| crystal | symmetry | system | functional | ΔG_pbx (pH 7, 1.23 V) [eV/atom] | proportion of atoms other than O and H forming aqueous or gaseous species at 1.23 V and pH 7 [%] | Pilling–Bedworth ratio for the O-containing solids formed at pH 7 and 1.23 V |
|---|---|---|---|---|---|---|
| Na₃Al₃(PO₄)₄ | P1̄, #2 | pH: 7 | a Pourbaix diagram (r2SCAN, with tabulated energies of ions and oxides) | 0.13 | 55 | 0.7 |